DFT results

cadmium(II) telluride, +2.4% (001) biaxial strain by SCAN → volume 35.0 Å³/atom; vs experimental value: unstrained CdTe (F-43m): volume = 34.01 Å³/atom (diffraction)
CoCu (P-6m2) by RPBE → volume 11.9 Å³/atom
CdMg<sub>3</sub>STe<sub>3</sub> (Pmm2) by PET-MAD-S 1.6 (machine-learned potential) → volume 30.9 Å³/atom
W<sub>3</sub>Ni (Pm-3m) by PET-OMat-S (machine-learned potential) → volume 14.9 Å³/atom
fcc elemental iron by DFT-PBE (remark: not the ground state) → volume 10.7 Å³/atom; vs experimental value: volume = 11.58 Å³/atom (diffraction)
KLaNb2O6 (P4/mmm), +1% biaxial strain in the (100) plane by MACE-MPA-0 (machine-learned potential) → volume 13.7 Å³/atom
MoAs (P63/mmc) by PET-OMat-S (machine-learned potential) → volume 16.3 Å³/atom
Ta2Mo3Co3 (Amm2), at 6 GPa by PET-OMAD-S (machine-learned potential) → volume 13.7 Å³/atom
In3GaP4 (R3m), -1.5% uniaxial strain along [0001] by GFN1-xTB (tight binding) → volume 25.2 Å³/atom
Sn<sub>5</sub>Si<sub>7</sub> (P3m1), +0.8% (10-10) biaxial strain by GFN1-xTB (tight binding) → volume 26.3 Å³/atom
19H-SiC (P3m1) by PET-OMAD-S (machine-learned potential) → volume 10.4 Å³/atom; vs experimental value: volume = 10.34 Å³/atom (diffraction)
Al<sub>3</sub>NPSb (Cm), ε_[100] = +1.5%, uniaxial by DFT-r2SCAN → volume 18.7 Å³/atom